Calculated properties

| Compound | Space group | System | Method | Remark | Result | experiment |
|---|---|---|---|---|---|---|
| Mo2Cu | I4/mmm | - | PET-MAD-S 1.6 (machine-learned potential) | - | bulk modulus 208 GPa | - |
| Pb4SnSTe4 | R-3m | - | r2SCAN | - | calculated band gap 0.6 eV | - |
| Sr2ZnSi | Amm2 | - | HSE06 | - | lowest optical phonon at the zone centre (negative if imaginary) 93.33 cm⁻¹ | - |
| MgGa2SeSTe2 | P1 | - | HLE17 | - | mean electron mass 0.28 m_e | - |
| HfTa2Nb3C6 | P4/mmm | - | optPBE-vdW | - | energy of formation -0.7 eV/atom | - |
| hexagonal zinc telluride | P6_3mc | under +3.38% shear between [0001] and [1-100] | BEEF-vdW | - | energy relative to the unstrained cell 1.864 meV/atom; shear stress 0.580 GPa | - |
| Ge9C | R3m | - | r2SCAN+rVV10 | - | volume 20 Å³/atom | - |
| MgRh2Si | P4/mmm | - | rSCAN | - | energy of formation -0.8 eV/atom | - |
| Fe3RuAl8 | Immm | - | PBEsol | doubtful: it relaxed to a cell whose proportions differ from the given one's by over 8% | transverse speed of sound in a polycrystal 4.686 km/s; elastic Debye temperature 659.1 K | - |
| In2Al2N3Sb | Pm | -1.5% biaxial strain in the (100) plane | PET-OMat-S (machine-learned potential) | without LO-TO splitting | top optical phonon 701 cm-1 | - |
| InAl2 | C2/m | - | SevenNet-l3i5 (machine-learned potential) | - | lowest optical phonon at the zone centre (negative if imaginary) 20.27 cm⁻¹ | - |
| Ag2FeSnS4 | Fmm2 | - | HISS | - | volume 23 Å³/atom | Ag2FeSnS4 (I-42m): volume = 22.57 Å³/atom (diffraction) |
| Tl2ZrBr6 | C2/m | - | M05-2X | - | calculated band gap 6.3 eV | - |
| Cs3Rb3Au2Br4 | C2/m | - | MACE-MPA-0 (machine-learned potential) | - | bulk modulus 11 GPa | - |
| InSbS3 | C2/m | +1% (100) biaxial strain | HSE06+D3(BJ) | - | volume 23 Å³/atom | - |
| CsSnTeS2 | P1 | - | r2SCAN | - | transverse speed of sound in a polycrystal 1.195 km/s; elastic Debye temperature 119.4 K | - |
| Li2ZnGeTe4 | I-4 | - | PBEsol+D3(BJ) | doubtful: it includes the strain energy of another functional's geometry | energy of formation -0.4 eV/atom | - |
| CsRb3Te2 | P-4m2 | - | PBEsol | - | mean electron mass 0.30 m_e | - |
| CN2OS2 | P2_12_12_1 | at 2 GPa | r2SCAN+D3(BJ) | - | lattice constant a 3.925 Å; lattice constant b 9.232 Å; lattice constant c 10.20 Å; density 2.159 g/cm³; mean distance to the nearest neighbour 1.406 Å; shortest distance from O to its first shell of neighbours 1.466 Å | - |
| MgHfPdIn | F-43m | - | r2SCAN | - | energy of formation -0.4 eV/atom | - |
| Ta2SiB | P63/mmc | - | PBEsol | - | density of states within about 0.2 eV of the Fermi level 0.438 states/eV per atom | - |
| MoPtAl2 | P4/mmm | -3% (001) biaxial strain | r2SCAN | - | lowest optical phonon at the zone centre (negative if imaginary) 114.7 cm⁻¹ | - |
| Li2BeSnTe4 | I-4 | - | HSE12s | - | calculated band gap 1.7 eV | - |
| MnCu2Ga | Fm-3m | - | HSE06 | - | energy of formation -0.2 eV/atom | - |
| Ba4MnZn3Ge4 | I-42m | - | PET-OMat-S (machine-learned potential) | - | elastic constant C44 14.86 GPa; Poisson's ratio (Hill average) 0.255; longitudinal speed of sound in a polycrystal 3.262 km/s; transverse speed of sound in a polycrystal 1.871 km/s; elastic Debye temperature 206.1 K | - |
| ScInSnAl | Pmmm | - | PBEsol | - | density of states within about 0.2 eV of the Fermi level 0.444 states/eV per atom; shear modulus (Hill average) 25.97 GPa; Young's modulus (Hill average) 69.58 GPa; Poisson's ratio (Hill average) 0.340; longitudinal speed of sound in a polycrystal 4.193 km/s; transverse speed of sound in a polycrystal 2.067 km/s | - |
| Mo3S3Se2Te | Cm | +0.75% (001) biaxial strain | rVV10 | without LO-TO splitting | top optical phonon 395 cm-1 | - |
| InGa5Bi6 | P3m1 | -1% (0001) biaxial strain | r2SCAN | - | strain normal to the (0001) plane 0.599 % | - |
| Ta3C2S | P63/mmc | - | LDA | - | density of states within about 0.4 eV of the Fermi level 0.324 states/eV per atom | - |
| Nb3WO8 | Pm-3m | - | LDA | - | volume 10 Å³/atom | - |
| SrPtSn2Si | I4mm | - | HSE06 | - | lowest optical phonon at the zone centre (negative if imaginary) 86.46 cm⁻¹ | - |
| CoCuAl2 | Pmc21 | - | r2SCAN | - | volume 12 Å³/atom | - |